DFT-PBEsol predicts that a (110) slab of Mg1 Te1 (about 12 Å thick) has a CBM depth below vacuum of 4.2 eV. PBE0 predicts that Ga2 Se1 Te1 (P3m1) has a computed max. energy gap near E_F of 1.702 eV and a computed HOMO-LUMO energy gap ΔE_HL of 1.702 eV. Experimentally, GaTe0.5Se0.5 (alloy, monoclinic, C2/m) has a band gap of 1.8 eV (nanostructure, photoluminescence).